First-principles data

1. Ca₂MgPAs [No. 36], neutral As monovacancy, periodic cell with 30 atoms: HSE calculated maximum gap around the Fermi energy 0.728 eV, calculated energy gap between occupied and unoccupied states 0.186 eV, cell spin magnetic moment 1 μ_B, largest local magnetic moment (spin contribution) 0.041 μ_B
2. Cu₂ZrS₃, 2D sheet: HSE calculated maximum gap around the Fermi energy 1.572 eV, calculated energy gap between occupied and unoccupied states 1.572 eV
3. Ba₂BiNbO₆ [No. 146]: SCAN+rVV10 calculated maximum gap around the Fermi energy 3.199 eV, calculated energy gap between occupied and unoccupied states 3.199 eV; vs experiment: Ba2BiNbO6 (double perovskite, R-3): band gap = 2.8 eV (film, 300 K, UV-vis-NIR absorption)
4. HfZr₂S₃Se₃, neutral Zr monovacancy (site 2 of 2) in a sheet, periodic cell with 27 atoms: mTASK calculated maximum gap around the Fermi energy 2.230 eV, calculated energy gap between occupied and unoccupied states 2.230 eV
5. YCuOSe [No. 129], substitutional Pd impurity at the Cu site, 1/8 substitution: HSE calculated maximum gap around the Fermi energy 2.033 eV, calculated energy gap between occupied and unoccupied states 0.000 eV; vs experiment: undoped YCuOSe (tetragonal, P4/nmm): optical gap = 2.58 eV (powder, direct, diffuse reflection)
6. AlB₂P₃ [No. 25], neutral Al monovacancy, periodic cell with 48 atoms: HSE calculated maximum gap around the Fermi energy 0.400 eV, calculated energy gap between occupied and unoccupied states 0.000 eV
7. AgS₂ [No. 9]: HSE calculated maximum gap around the Fermi energy 2.607 eV, calculated energy gap between occupied and unoccupied states 2.607 eV
8. beta-InSe, substitutional Mo impurity at the In site, 1/16 substitution: TASK (remark: doubtful: the run may have ended in a false, metastable or unconverged electronic or spin state) calculated maximum gap around the Fermi energy 0.759 eV, calculated energy gap between occupied and unoccupied states 0.000 eV; vs experiment: InSe (P63/mmc): band gap = 1.34 eV (as the energy of the lowest free exciton, at 17 K, by optical absorption, on a single crystal)